Calculated properties

compound; symmetry; case; theory; cell volume per atom [A^3/atom]; expt.
ordered V2In0.5Al0.5C; P-6m2; at a pressure of 9 GPa; r²SCAN; 12.0; -
La-Pd-Cu-Ga compound La2Pd4CuGa3; P-4m2; -; GGA-PBEsol; 18.8; -
C2P2O6S2; C2/c; at a pressure of 6 GPa; r2SCAN+D4+SOC; 12.5; -
HgCuSSe; P3m1; -; GGA-PBEsol; 22.3; -
Ta-Cr compound Ta2Cr; I4/mmm; +0.5% [110] uniaxial strain; r²SCAN; 15.8; -
Fe-Al-Ga compound Fe9Al2Ga; C2/m; C2/m ordering; GGA-PBEsol; 11.4; -
Mn2IrCo2CuAl2; Fmm2; -; GGA-PBEsol; 12.1; -
Pd-In compound Pd7In; I4/mmm; -1.5% [001] uniaxial strain; GFN1-xTB (tight binding); 15.9; -
Cs3GeSb3; Cm; -; GGA-PBEsol; 40.7; -
Y5La3Sb8; R-3m; -; MACE-MPA-0 (machine-learned potential); 31.9; -
Fe-Co compound FeCo3; Pm-3m; -; r²SCAN; 11.0; -
Mg6SnO8 (magnesium tin oxide); Fm-3m; biaxially strained by +0.75% in the (001) plane; GGA-PBEsol; 10.5; -
InGa3Al2N6 (indium gallium aluminum nitride); R3; biaxially strained by -2% in the (11-20) plane; GGA-PBEsol; 11.3; -
epsilon-Ti2N; P42/mnm; -3% uniaxial strain along [001]; GGA-PBEsol; 11.8; unstrained Ti2N (P42/mnm): volume = 12.37 Å³/atom (diffraction)
Sr2Sc2O5 (strontium scandium oxide); P4/mmm; biaxially strained by -1.5% in the (100) plane; r²SCAN; 14.2; -
Mo-Pt-Ga compound MoPtGa; Cmmm; -; r²SCAN; 15.2; -
ordered In0.25Al0.75S; P6_3mc; biaxially strained by +3% in the (0001) plane; r2SCAN+D3(BJ); 23.6; -
La3In4Ge2; C2/m; -1.5% biaxial strain in the (001) plane; r²SCAN; 27.2; -
beta-Li3PO4; -; -2% [100] uniaxial strain; PET-OMat-S (machine-learned potential); 9.8; unstrained Li3PO4 (Pmn21): volume = 9.72 Å³/atom (diffraction)
LiInGeS4; I-4; -; r²SCAN; 23.9; -
Ti-W-Al compound Ti5W4Al; P4/mmm; -; EAM (force field); 16.8; -
orthorhombic CdP2; -; -; PET-MAD-S 1.6 (machine-learned potential); 23.4; volume = 23.07 Å³/atom (diffraction)
TiAlPt10P2 (titanium aluminum platinum phosphide); I4/mmm; -; r²SCAN; 15.1; -
ordered Mg0.25Hg0.25Zn0.5Te; C2; -; HSE; 31.6; -